Q: What does r2SCAN give for V5B2Si [I4/mcm] (under uniaxial strain of +2.4% in the [100] direction, other dimensions fixed) (remark: doubtful)?
A: The strain energy is 9.555 meV atom⁻¹.

Q: What does SevenNet-0 (machine-learned potential) give for Sr2ZrSnO6 [C2/m]?
A: The average volume per atom is 14.1 Å³ per atom.

Experimentally, MnAs (P63/mmc) has a density of 6.18 g/cm³ and a = 3.71, c = 5.69 Å (NiAs type).
Task: estimate the PBEsol result for manganese monoarsenide (MnAs) [P6_3/mmc] (from an initial WZ structure) (remark: not the ground state).
Answer: crystallographic density Dx 5.699 g/cm3, average distance from each atom to its closest neighbor 2.439 Å, a 4.225 Å, unit-cell edge length c 4.895 Å and shortest distance between manganese and a neighbouring atom 2.439 Å

Task: estimate the MACE-MPA-0+D3(BJ) (machine-learned potential) result for MgSnO2 [Pmm2] (Pmm2 configuration, 67% heteroatomic pairs) (remark: doubtful: it relaxed to a cell whose proportions differ from the given one's by over 8%).
Answer: total-energy difference E − E(ordered Imma) 12.71 meV atom⁻¹

Q: What does RPBE give for PtNiSi [Amm2]?
A: The heat of formation is -0.56 eV per atom.

As measured, PdCu3 (Fm-3m) has a Debye temperature of 323 K (calorimetric, disordered).
Task: estimate the PET-OMAD-S (machine-learned potential) result for Cu3Au-type PdCu3.
Answer: longitudinal acoustic velocity (polycrystalline average) 4.866 km/s, polycrystalline transverse sound velocity 2.348 km/s and Debye temperature from elastic wave velocities 341.2 K

Q: What does LDA give for W2S3Se [P-3m1]?
A: The calculated band-gap energy is 0.61 eV.

Q: What does PBEsol give for a sheet of HfSn2S5Se (-2.4% biaxial strain in its plane)?
A: The ionisation energy is 5.87 eV.

Q: What does PBE give for ordered Re3Sn0.5Ge0.5C [P4/mmm]?
A: The heat of formation is 0.56 eV per atom.

Q: What does GW (G₀W₀@PBE) give for Cu2GaAlO4 [P-3m1] (+2.4% biaxial strain in the (0001) plane, other dimensions held)?
A: The calculated direct band gap is 3.112 eV.

Q: What does LDA give for ordered CoAl0.5Ga0.5 [Fm-3m]?
A: The density of electronic states g(E) within roughly 0.2 eV on either side of the Fermi level is 0.570 states/eV per atom and the mean carrier speed at the Fermi energy is 2.866 10⁵ m/s.

Task: estimate the PBE result for Cd7Sb [P4/mmm] (lattice parameters set to Cd7Ge values).
Answer: calculated band-gap energy 0.00 eV

Task: estimate the MACE-MPA-0 (machine-learned potential) result for ordered Mg0.75Zn0.25Se [C2/m].
Answer: VRH shear modulus G 38.08 GPa, Young's modulus E in the Hill approximation 95.26 GPa, isotropic Poisson ratio (VRH) 0.251, longitudinal acoustic velocity (polycrystalline average) 4.986 km/s, polycrystalline transverse sound velocity 2.875 km/s and Debye temperature from elastic wave velocities 347.4 K

Task: estimate the PW91 result for rock-salt LaTe [Fm-3m].
Answer: density of electronic states g(E) within roughly 0.2 eV on either side of the Fermi level 0.727 states/eV per atom and mean carrier speed at the Fermi energy 6.157 10⁵ m/s

Task: estimate the PBEsol result for BVS4 [Cmmm] (at 15 GPa).
Answer: average volume per atom 13.5 Å³ per atom

Task: estimate the LDA result for TiVO4 [I-4m2] (+1.2% biaxial strain in the (001) plane).
Answer: average volume per atom 10.6 Å³ per atom

Task: estimate the LDA result for a two-dimensional crystal of tantalum(IV) telluride (TaTe2).
Answer: lowest zone-center optical phonon frequency (negative if imaginary) 97.10 cm^-1

Task: estimate the PBEsol result for ordered Ga0.5Al0.5As0.875Sb0.125 [Pm] (under uniaxial strain of -3% in the [001] direction, other dimensions fixed).
Answer: electron effective mass m* 0.07 m₀

Task: estimate the PBEsol result for La2ScAlO6 [I4/m] (-2% uniaxial strain along [100]).
Answer: mh* (harmonic average over directions) 0.996 m₀, strain energy 3.890 meV atom⁻¹ and uniaxial stress σ (positive in tension) -5.094 GPa

Task: estimate the HSE06@PBE result for ordered Hf0.5Zr0.5O2 [P-4m2] (-1.6% axial strain in the [001] direction).
Answer: calculated direct band gap 6.254 eV

Q: What does PBE give for AgCu2Ti2 [R3m]?
A: The crystallographic density Dx is 7.168 g/cm3, the average distance from each atom to its closest neighbor is 2.737 Å, the a is 2.791 Å, the unit-cell edge length c is 34.07 Å and the average distance from the Ti site to its 12 nearest neighbors is 2.787 Å.

Q: What does r2SCAN give for Ti3VSi8 [Amm2]?
A: The average volume per atom is 13.8 Å³ per atom.

Task: estimate the MACE-MPA-0 (machine-learned potential) result for ordered Cd0.25Zn0.75Se0.25Te0.75 [P3m1] (under 1.5 GPa pressure).
Answer: lowest zone-center optical phonon frequency (negative if imaginary) 27.06 cm^-1

Q: What does PET-OMat-S (machine-learned potential) give for ZnCo2Te4 [Fd-3m]?
A: The average volume per atom is 23.7 Å³ per atom.

Task: estimate the HSE06@PBE result for Ga5AlN6 [Cm] (under biaxial strain of -1.2% in the (001) plane).
Answer: calculated direct band gap 3.659 eV

Task: estimate the HSE06@PBE result for a two-dimensional crystal of ordered Ta0.5Nb0.5SeSI2 (εyy = +3%, other strain components zero, y in-plane and ⊥ shortest lattice vector).
Answer: calculated band-gap energy 2.18 eV

Q: What does PBEsol give for WVO4 [Cmmm] (-1% axial strain in the [100] direction)?
A: The density of electronic states g(E) within roughly 0.4 eV on either side of the Fermi level is 0.545 states/eV per atom, the largest atomic spin magnetic moment is 1.184 μB, the strain energy is 1.882 meV atom⁻¹ and the uniaxial stress σ (positive in tension) is -5.337 GPa.

Q: What does PBEsol give for scandium orthotantalate (ScTaO4) [Cmc2_1] (under biaxial strain of +1% in the (001) plane)?
A: The a is 3.755 Å, the lattice parameter b is 15.84 Å, the unit-cell edge length c is 5.166 Å, the crystallographic density Dx is 6.266 g/cm3, the average distance from each atom to its closest neighbor is 1.961 Å and the shortest Sc–X distance (X in the first shell) is 2.067 Å.

Q: What does MS2 give for YAlN2 [P3m1]?
A: The electron effective mass m* is 0.25 m₀.

Task: estimate the RPBE result for Ba2PbWO6 [I4/m] (remark: doubtful: it includes the strain energy of another functional's geometry).
Answer: heat of formation -2.34 eV per atom

In the lab, unstrained CaMnBi2 (P4/nmm) shows an ordered moment of 3.68 μB (single crystal, for Mn, 50 K, single-crystal neutron diffraction).
Q: What does PW91 give for CaMnBi2 [P4/nmm] (shear strain of +1.5% between the [110] and [001] directions) (remark: not the ground state)?
A: The density of electronic states g(E) within roughly 0.2 eV on either side of the Fermi level is 0.694 states/eV per atom, the spin polarisation near the Fermi level is -24.92 %, the largest atomic spin magnetic moment is 4.059 μB, the strain energy is 0.387 meV atom⁻¹ and the τ is 0.293 GPa.

Q: What does LDA give for CdZnBr4 [P2/m]?
A: The electron effective mass m* is 0.24 m₀.